DFT results

PBEsol+D3 run on trigonal magnesium silicon nitride [P3m1] finished: computed direct band gap = 1.493 eV; vs lab value: MgSiN2 (Pna21): smallest direct gap 6.35 eV (film, optical transmittance)
PET-OMAD-S (machine-learned potential) run on trigonal AlBNP [P3m1], (11-20) surface plane, 7.9-Å-thick slab finished: surface energy per unit area = 1.5 J m⁻²
PBE+D3(BJ) run on beta-zirconium nitride iodide, isolated sheet, 1 layer thick finished: ionization potential (IP) = 5.1 eV
PBE0 run on trigonal ordered In0.25Al0.75N [P3m1] finished: computed largest E_g near the Fermi energy = 3.186 eV, computed HOMO-LUMO gap = 3.186 eV